Calculated properties

We ran DD-r²SCANH+SOC on BeSe4Zn3 (space group I-42m) and found that its calculated band gap is 3.31 eV.
We ran PBEsol+DMFT on Ag4Au2NbSe8Ta (space group P-4m2) and found that its calculated band gap is 1.30 eV.
When 9R-BaRuO3 (space group R-3m) (-3.6% uniaxial strain along [11-20], other dimensions held) is calculated with r2SCAN, the calculated band gap is 0.00 eV.
We ran rSCAN on AsF5Tl2 (space group I4mm) and found that its calculated band gap is 4.03 eV.
We ran HSE06 on MoTa4 (space group C2/m) and found that its calculated band gap is 0.00 eV.
We ran DSH on Cs2S4SnTh (space group P2/m) and found that its calculated band gap is 2.28 eV.
When Ru5Si (space group P2/m) is calculated with HSEsol, the calculated band gap is 0.00 eV.
When CuHfSc2 (space group P4/mmm) (+1% strain along [001], no Poisson relaxation) is calculated with BEEF-vdW, the calculated band gap is 0.00 eV.
We ran DD-PBE0 on Al4At4SeTe3 (space group P1) (pressure: 1 GPa) and found that its calculated band gap is 2.05 eV.
We ran MS2 on chalcopyrite magnesium silicon arsenide (space group I-42d) and found that its calculated band gap is 1.54 eV. Measurements on it find a band gap of 1.83 eV.
When Hf4TaNbC6 (space group C2/m) is calculated with HSE06, the calculated band gap is 0.00 eV.
When ZrV2C2 (space group Immm) is calculated with HSE06, the calculated band gap is 0.00 eV.